First-principles data

Task: estimate the TM result for Ga substituting for Be (site 2 of 2) in BeP2 (C2/c) (1 in 8).
Answer: theoretical widest gap near the Fermi level 0.891 eV and theoretical gap between filled and empty levels 0.000 eV

Task: estimate the HSE06 result for InCrO₃ (R3̄).
Answer: theoretical widest gap near the Fermi level 3.502 eV, theoretical gap between filled and empty levels 3.502 eV and largest spin moment on one atom 2.886 μB
As measured, InCrO3 (Pnma) has an ordered moment of 2.5 μB (for Cr, at 1.5 K, by neutron diffraction, on a polycrystal).

Q: What does HSE06 give for a silicon atom occupying a phosphorus lattice site in potassium difluorophosphate (KPO₂F₂) (Pnma) (1 in every 4 substituted)?
A: The theoretical widest gap near the Fermi level is 4.118 eV, the theoretical gap between filled and empty levels is 2.699 eV, the net spin moment of the cell is 1 μB and the largest spin moment on one atom is 0.420 μB.

Q: What does B3LYP give for a neutral vacant oxygen site (4-fold site) in Li₂BaMnV₂O₈ (P3̄) (42-atom host supercell)?
A: The theoretical widest gap near the Fermi level is 2.479 eV, the theoretical gap between filled and empty levels is 2.479 eV, the net spin moment of the cell is 15 μB and the largest spin moment on one atom is 4.320 μB.

Task: estimate the r2SCAN+rVV10 result for Cd₂SnSe₄ (I4̄2m).
Answer: theoretical widest gap near the Fermi level 1.528 eV and theoretical gap between filled and empty levels 1.528 eV

Task: estimate the DD-r2SCANH result for Pb₈Hf₄Ti₄SeO₂₃ (P1).
Answer: theoretical widest gap near the Fermi level 4.285 eV and theoretical gap between filled and empty levels 4.285 eV

Task: estimate the PBEsol result for a neutral vacant antimony site in a sheet of SbTeCl (36-atom host supercell) (remark: doubtful: the moment doesn't fit the electron count, so bands are partly filled on this k-mesh).
Answer: theoretical widest gap near the Fermi level 0.814 eV and theoretical gap between filled and empty levels 0.000 eV

Task: estimate the HSE06 result for an indium atom occupying a gallium lattice site (site 1 of 2) in Ga₃Al₅As₈ (Pmm2) (1 in every 6 substituted).
Answer: theoretical widest gap near the Fermi level 1.970 eV and theoretical gap between filled and empty levels 1.970 eV

Task: estimate the HSE06 result for an indium atom occupying a silicon lattice site in Ag₃SiF₇ (Cm) (1 in every 4 substituted).
Answer: theoretical widest gap near the Fermi level 2.409 eV, theoretical gap between filled and empty levels 0.040 eV, net spin moment of the cell 1 μB and largest spin moment on one atom 0.248 μB

Task: estimate the r2SCAN result for Sc₃In₃AlN₇ (R3m).
Answer: theoretical widest gap near the Fermi level 1.520 eV and theoretical gap between filled and empty levels 1.520 eV

Q: What does HSE06 give for a magnesium atom occupying a hafnium lattice site in hafnium triselenide (HfSe₃) (P2₁/m) (doped with 12.5% magnesium)?
A: The theoretical widest gap near the Fermi level is 0.600 eV and the theoretical gap between filled and empty levels is 0.000 eV.
Experimentally, undoped HfSe3 (ZrSe3 type, P21/m) has an optical gap of 1.02 eV (diffuse reflectance spectroscopy).

Q: What does PBEsol give for a barium atom occupying a lutetium lattice site in thortveitite-type lutetium pyrosilicate (1 in every 6 substituted) (remark: doubtful: the moment doesn't fit the electron count, so bands are partly filled on this k-mesh)?
A: The theoretical widest gap near the Fermi level is 4.637 eV and the theoretical gap between filled and empty levels is 0.000 eV.
As measured, undoped Lu2Si2O7 (C2/m) has an optical gap of 7.15 eV (10 K, exciton peak in synchrotron VUV luminescence excitation).